Computed values

compound & space group & system & expt. & theory & remark & highest optical phonon frequency at Γ [cm^-1] \\
\hline
Sr$_{2}$IrInO$_{6}$ & C2/m & - & - & MACE-MPA-0 (machine-learned potential) & without LO-TO splitting & 669 \\
C26H16Te2 & P21/c & - & - & rVV10 & without LO-TO splitting & 3102 \\
Al$_9$Mn$_3$Y & C2/m, no. 12 & - & - & SevenNet-0 (machine-learned potential) & without LO-TO splitting & 349 \\
C$_{4}$H$_{11}$NO$_{2}$Te & Pmn2$_{1}$ & - & - & SevenNet-0+D3(BJ) (machine-learned potential) & doubtful: it relaxed to a cell whose proportions differ from the given one's by over 8%; without LO-TO splitting & 3079 \\
ZrSc2Pt3Cd3 & Amm2 & - & - & PET-OMAD-S (machine-learned potential) & without LO-TO splitting & 212 \\
HfIrCuIn & F$\bar{4}$3m & - & - & PET-OMat-S (machine-learned potential) & without LO-TO splitting & 157 \\
In$_{4}$SnSe$_{8}$ & R3m & - & - & PET-OMAD-S (machine-learned potential) & without LO-TO splitting & 214 \\
Hf$_{2}$N$_{2}$Se & Immm & - & - & optB86b-vdW & without LO-TO splitting & 672 \\
Y$_{2}$Sc$_{2}$BiS$_{3}$ & Cmmm & - & - & DFT (PBEsol) & without LO-TO splitting & 344 \\
Fr$_{3}$RbBrCl$_{3}$ & Amm2 & - & - & DFT (PBEsol) & without LO-TO splitting & 137 \\
rock-salt potassium bromide & Fm$\bar{3}$m & - & KBr (Fm-3m): highest zone-centre phonon 115 cm⁻¹ (film, far-infrared transmission) & DFT (PBEsol) & without LO-TO splitting & 112 \\
CO2 & Pbcn & -0.75% biaxial strain in the (100) plane & CO2 (alpha-CO2 (cubic), Pa-3): highest zone-centre phonon 2344 cm⁻¹ (film, 65 K, infrared transmission spectroscopy) & rVV10 & without LO-TO splitting & 2308 \\
V2WGe2 & P4/mbm & - & - & DFT (PBEsol) & without LO-TO splitting & 336 \\
K2TeI6 & I4/m & - & - & DFT (PBEsol) & without LO-TO splitting & 162 \\
Ca$_{4}$AgTiN$_{2}$ & Amm2 & - & - & MACE-MPA-0 (machine-learned potential) & without LO-TO splitting & 420 \\
AgGe$_{2}$P$_{3}$ & Cc & - & - & PET-MAD-S 1.6 (machine-learned potential) & without LO-TO splitting & 380 \\